Calculated properties

Formula & Space group & Case & Method & Result & measured \\
\hline
BGa$_3$N$_8$Sc$_4$ & #156 & - & DFT-HSE06 & computed smallest direct gap 2.959 eV & - \\
double perovskite Ba$_2$O$_6$SbY & - & - & DD-RSH-CAM & computed smallest direct gap 7.037 eV; median energy of the optical transitions 12.29 eV & - \\
alpha-tin selenide & - & +2.25% [010]/[001] shear strain & DFT-HSE06 & computed smallest direct gap 1.407 eV & unstrained SnSe (orthorhombic (GeS-type, Pnma)): smallest direct gap = 1.07 eV (single crystal, 20 K, photoreflectance) \\
AsB$_5$P$_2$Sb$_2$ & #160 & - & DFT-HSE06 & computed smallest direct gap 1.616 eV & - \\
BiSbSc$_2$Se$_6$ & #8 & - & MVS & computed smallest direct gap 1.466 eV & - \\
C$_{18}$H$_{10}$Cl$_2$O$_2$S$_2$ & #2 & 3 GPa & DD-r2SCANH & computed smallest direct gap 2.529 eV & C18H10Cl2O2S2 (P-1) at ambient pressure: optical gap = 2.08 eV (295 K, optical spectroscopy) \\
carbon disulfide (CS$_2$) & #62 & - & rVV10 & computed smallest direct gap 2.795 eV & - \\
ordered Ge$_{0.5}$Si$_{0.5}$O$_2$ & #43 & [001] axis strained uniaxially by +1.5% & r2SCAN0 & computed smallest direct gap 7.525 eV & - \\
α-Bi2SeO5 & Aem2 & - & DD-RSH-CAM & computed smallest direct gap 4.964 eV & - \\
lead bismuth hafnium oxide (PbBi$_2$HfO$_6$) & #146 & - & r2SCANh & computed smallest direct gap 3.464 eV & - \\
Ba2GaSnP & P21/m & - & PBEsol0 & computed smallest direct gap 1.243 eV & - \\
monoclinic barium bismuthate & #12 & 12 GPa & DFT-HSE06 & computed smallest direct gap 2.155 eV & - \\
Ba4Sb2S & I4/mmm & - & DFT-HSE06 & computed smallest direct gap 1.368 eV; hole mass (harmonic mean over directions) 0.614 m_e & - \\
Ba$_7$Li$_2$O$_{40}$P$_{12}$Sn$_2$ & #2 & - & DFT (LDA) & computed smallest direct gap 4.294 eV & - \\
1T-platinum disulfide & - & +3% (10$\bar{1}$0) biaxial strain & GLLB-SC & computed smallest direct gap 1.250 eV & - \\
C$_7$H$_3$F$_2$N & #11 & 1 GPa & r2SCAN+D3(BJ) & computed smallest direct gap 3.529 eV & - \\